Calculated properties

## LaTaN2Te in P4mm
SCAN+rVV10 results
heat of formation: -1.39 eV per atom

## Sr2Ru4Ge2AsP in Amm2, under biaxial strain of +1% in the (100) plane
MGGAC results
average DOS within approximately ±0.2 eV of the Fermi level: 0.435 states/eV per atom

## CaSnPbTe3 in Imm2
PET-OMAD-S (machine-learned potential) results
polycrystalline shear modulus in the Voigt-Reuss-Hill approximation: 21.59 GPa
E_Hill: 54.78 GPa
polycrystalline Poisson's ratio ν (Hill average): 0.269
longitudinal sound velocity vl (polycrystalline): 3.258 km/s
transverse sound velocity vt of the polycrystalline aggregate: 1.833 km/s
elastic Debye temperature θD: 190.8 K

## TiMoPd in P4/nmm
rMS-RPBEl results
heat of formation: -0.44 eV per atom

## RuIr2 in Cmcm
LDA results
average DOS within approximately ±0.4 eV of the Fermi level: 1.037 states/eV per atom

## Zn2Cu3Ge in R-3m
PET-OMat-S (machine-learned potential) results
polycrystalline shear modulus in the Voigt-Reuss-Hill approximation: 39.78 GPa
E_Hill: 106.0 GPa
c11: 147.8 GPa
c12: 79.08 GPa
c13: 75.49 GPa
c33: 203.5 GPa

## BiSb3 in R-3m
optB88-vdW results
remark: without LO-TO splitting
maximum zone-center phonon frequency (no LO-TO splitting): 149 cm^-1

## Ta5Ru in Cmmm
PBEsol results
K0: 230 GPa

## KCdSbCl6 in P312, under biaxial strain of -2% in the (0001) plane
HISS+SOC results
mean atomic volume: 31.0 Å^3/atom

## In2S3 (indium sulfide) in Imm2, +1% strain applied along the [100] axis
SevenNet-l3i5 (machine-learned potential) results
elastic strain energy: 0.448 meV atom⁻¹
uniaxial normal stress (compression negative): 0.508 GPa

## ScAlN2 in R3m, under biaxial strain of -3% in the (11-20) plane
HSE06 results
computed band gap Eg: 4.05 eV

## In4GaP5 in I-4
r²SCAN results
conduction-band effective mass: 0.08 mₑ

## TiCu2Al in P2/m
EAM (force field) results
K0: 81 GPa

## SrCaSe6 in P-4
HSE06 results
computed minimum direct band gap: 2.083 eV

## K2Li4BiAs in Pmm2
Hartree-Fock results
K0: 17 GPa

## YAgO in P4/nmm
BLYP results
mean atomic volume: 19.6 Å^3/atom

## NbFe2In in Fm-3m, under biaxial strain of -1% in the (110) plane
PBEsol results
average DOS within approximately ±0.2 eV of the Fermi level: 0.313 states/eV per atom
average band velocity magnitude at EF: 1.703 10⁵ m/s
elastic strain energy: 3.452 meV atom⁻¹
average in-plane stress (σxx + σyy)/2 (tensile > 0): -4.074 GPa

## Y2TeSe in P4mm
OFR2 results
heat of formation: -1.64 eV per atom

## B6AsP3Sb2 in P1
PBEsol results
remark: doubtful
relative permittivity εr (electronic contribution, averaged over directions): 10.52
n_avg (long-wavelength limit, mean over directions): 3.244

## Cu2GeSiAs4 in I-42m
r²SCAN results
mean atomic volume: 20.6 Å^3/atom

## corundum-type indium oxide
MACE-MPA-0 (machine-learned potential) results
mean atomic volume: 13.2 Å^3/atom
lab value: volume 12.61 Å³/atom (diffraction)

## rhombohedral aluminum carbide
r2SCAN+D3(BJ)-ATM results
computed minimum direct band gap: 2.402 eV

## TiP (titanium phosphide) in Fm-3m
rSCAN results
mean atomic volume: 15.4 Å^3/atom

## BaCaAuSb in F-43m
SevenNet-l3i5 (machine-learned potential) results
mean atomic volume: 31.6 Å^3/atom